With GW (G0W0 from PBE), we obtain for tetragonal aluminium orthovanadate (I-4m2, no. 119) a calculated E_gap of 1.61 eV.
With DFT-PBEsol, we obtain for rhombohedral Co5Ga3Al2 (R-3m, no. 166) a calculated E_gap of 0.00 eV.
Calculations on tetragonal Zr2N2O (I4/mmm, no. 139) with DFT-HSE06 yield a calculated E_gap of 2.70 eV.
With HSE06@PBE, we obtain for monoclinic In2Al4PAs5 (Cm, no. 8) (on the lattice of Ga2Al4PAs5) a calculated E_gap of 2.17 eV.
Calculations on rhombohedral SmLa (R-3m, no. 166) with DFT-PBE yield a calculated E_gap of 0.00 eV.
Calculations on TiSnGe2O8 (Cmmm) with DFT-PBE yield a calculated E_gap of 1.76 eV.
Calculations on orthorhombic CoPt2Ni (Pmmm, no. 47) (+3% biaxial strain in the (100) plane) with revPBE yield a calculated E_gap of 0.00 eV.
Calculations on tetragonal GeSi7 (P-4m2, no. 115) (-1% biaxial strain in the (001) plane) with revPBE yield a calculated E_gap of 0.50 eV.
Calculations on monoclinic Mo4SSe7 (Pm, no. 6) with HSE06@PBE yield a calculated E_gap of 1.15 eV.
Calculations on CrVO4-type iron orthovanadate (+2.25% shear strain between [001] and [010]) with DFT-PBE (remark: not the ground state; doubtful: the gap is so narrow that the bands may be crossed or inverted) yield a calculated E_gap of 0.05 eV. When unstrained FeVO4 (P-1) is measured, the optical gap is 2.1 eV.
Calculations on monoclinic diarsenic triselenide (C2/m, no. 12) with vdW-DF-cx yield a calculated E_gap of 0.51 eV. Measurements on As2Se3 (amorphous) find an optical gap of 1.7 eV (optical absorption edge).
With HSE06@PBE, we obtain for monoclinic HfZrSnGeO8 (Pm, no. 6) (-1.5% uniaxial strain along [001]) a calculated E_gap of 3.89 eV.
With DFT-HSE06, we obtain for a freestanding sheet of SnGeRhVTe6 (+4.8% biaxial strain in its plane) a calculated E_gap of 1.26 eV.
Calculations on rhombohedral Ge2Sn3Si3 (R3m, no. 160) with DFT-PBEsol yield a calculated E_gap of 0.00 eV.
Calculations on orthorhombic SnSiO4 (C222_1, no. 20) (+1% biaxial strain in the (001) plane) with DFT-PBEsol yield a calculated E_gap of 3.03 eV.
With PW91, we obtain for orthorhombic MoAg (Cmmm, no. 65) a calculated E_gap of 0.00 eV.
With PBE+D3(BJ), we obtain for Sr2CuO2Br2 (I4/mmm) (+1.2% biaxial strain in the (100) plane) a calculated E_gap of 0.00 eV.
Calculations on tetragonal Sc4GaN5 (I4/mmm, no. 139) with HSE06+D3(BJ)-ATM yield a calculated E_gap of 1.19 eV.
With DFT (LDA), we obtain for Ti2Si3C3Sn2 (P3m1) (on the lattice of Pb2Si3C3Sn2) a calculated E_gap of 0.00 eV.
With optB88-vdW, we obtain for rhombohedral TaSiC2 (R3m, no. 160) a calculated E_gap of 0.00 eV.
Calculations on monoclinic MgZn3O4 (Cm, no. 8) (+1.8% shear strain between [010] and [100]) with DFT (LDA) yield a calculated E_gap of 1.21 eV. Measurements on MgZn3O4 (alloy, P63mc) find a band gap of 3.83 eV (film, optical absorption).
With DFT-PBE, we obtain for monoclinic Ta4Co7Cu (C2/m, no. 12) (+1% biaxial strain in the (100) plane) a calculated E_gap of 0.00 eV.
With HSE06@PBE, we obtain for AlBN2 (P-6m2) (at 4 GPa) a calculated E_gap of 3.51 eV.
Calculations on tetragonal Cs2Na2OBr2 (I4/mmm, no. 139) with HSE06@PBE yield a calculated E_gap of 2.39 eV.
With HSE06@PBE, we obtain for hexagonal GST147 (+2.25% shear strain between [11-20] and [0001]) (remark: doubtful: the step to a band edge, which was taken from another method's bands, may not hold here) a calculated E_gap of 0.24 eV. Measurements on GeSb4Te7 (amorphous) find an optical gap of 0.5 eV (film, optical transmission).
With rev-vdW-DF2, we obtain for RuBNP (P-6m2) a calculated E_gap of 0.00 eV.
With optB88-vdW, we obtain for monoclinic Pt2SSe3 (Cm, no. 8) (+1.6% biaxial strain in the (100) plane) a calculated E_gap of 0.00 eV.
Calculations on rhombohedral Li7BiO6 (R3, no. 146) (on the lattice of Li7NbO6) with r2SCAN+SOC yield a calculated E_gap of 3.15 eV.
Calculations on 2H-SnS2 (P-3m1) with GW (G0W0 from PBE) yield a calculated E_gap of 2.07 eV. As measured, it has a band gap of 2.1 eV (berndtite).
Calculations on zinc-blende gallium mononitride (F-43m, no. 216) (+1.2% biaxial strain in the (110) plane) with HSE06@PBE yield a calculated E_gap of 2.81 eV. Experiment gives unstrained GaN (zincblende, F-43m) a band gap of 3.3 eV (0 K).
With LDA+U, we obtain for cubic lead(II) zirconate (Pm-3m, no. 221) a calculated E_gap of 2.21 eV.
With HSE06@PBE, we obtain for Pb2HfSnO6 (Pmm2) (-1% biaxial strain in the (010) plane) a calculated E_gap of 3.95 eV.